ceria (CeO2) (No. 225)
functional: r2SCAN+rVV10
theoretical minimum direct band gap: 2.282 eV
expt.: smallest direct gap = 3.27 eV (cubic fluorite, powder, UV-vis absorption)

SnNb3 (No. 221)
functional: GGA-PBEsol
remark: doubtful: the cell is unstable against strain in DFT
elastic stiffness constant C11: 133.0 GPa
elastic stiffness constant C12: 193.0 GPa
elastic stiffness constant C44: 93.11 GPa

Al2Si2O7 (No. 15)
functional: TPSS
remark: doubtful: it includes the strain energy of another functional's geometry
E_form: -3.0 eV/atom
expt.: Al2Si2O7 (phase not stated): formation enthalpy = -767.5 kcal/mol, or -3.026 eV/atom (298 K)

Ga2MnS4, nanosheet, +0.75% in-plane biaxial strain
functional: GGA-PBE
remark: doubtful
workfunction: 5.7 eV

alpha-Bi2Se3, under an applied pressure of 1.5 GPa
functional: GFN1-xTB (tight binding)
volume: 25 Å³/atom
expt.: Bi2Se3 (R-3m) at ambient pressure: volume = 28.38 Å³/atom (diffraction)

graphite (C) (P63/mmc), +1% biaxial strain in the (0001) plane
functional: GFN1-xTB (tight binding)
energy difference ΔE with respect to the unstrained lattice: 7.774 meV per atom
⟨σ∥⟩ (tension positive): 14.32 GPa

NbTaK2O6 (No. 38), +1.5% biaxial strain parallel to (001)
functional: GGA-PBEsol
remark: without LO-TO splitting
ω_max(Γ): 851 cm-1

ordered Si0.5Ge0.2Sn0.3 (No. 8), +1% biaxial strain parallel to (001)
functional: DFT-LDA
volume: 24 Å³/atom

CrBr3, nanosheet
functional: optB86b-vdW
conduction band minimum below the vacuum level: 4.8 eV

Sb2Sr2CdFe2O8 (I4/mmm)
functional: PBE+D3(BJ)
largest single-site spin moment (m_max): 2.167 μB

HfSSe, sheet
functional: HSE06@PBE
theoretical electronic band gap: 1.7 eV

Sn2CdO3 (Cmm2)
functional: PBE+D3(BJ)
D(E) averaged from about 0.4 eV below to about 0.4 eV above EF: 0.083 states/eV per atom

BiRuTi2O6 (R3)
functional: GGA-PBE
E_form: -1.9 eV/atom

NiFe2B3 (No. 63), -1.5% biaxial strain parallel to (001)
functional: GGA-PBE
net magnetization: 0.2 μB/atom

1T-HfSe2 (No. 164)
functional: PBE+D3(BJ)
theoretical electronic band gap: 0.3 eV
expt.: band gap = 1.13 eV (CdI2 type, indirect, optical absorption)

CdAs2SnS6, nanosheet, constrained to the CdP2SnS6 lattice
functional: GGA-PBE
conduction band minimum below the vacuum level: 4.5 eV